Simulation summary

formula; symmetry; case; method; net magnetic moment μ [μB per atom]; experiment
silver chromium diselenide; R3m, No. 160; under biaxial strain of -0.5% in the (0001) plane; PBE+U; 0.8; unstrained AgCrSe2 (hexagonal delafossite-type, polar R3m): saturation moment per atom = 0.7 μB (single crystal, in a saturating field, pulsed-field magnetization)
Ni2RuCoZr2Si4; C222, No. 21; -; DFT (r2SCAN); 0.1; -
NiCo2FeB2; Cm, No. 8; -; DFT (PBE); 0.6; -
Na2NiF4; Pbam; -; PBE+U; 0.3; -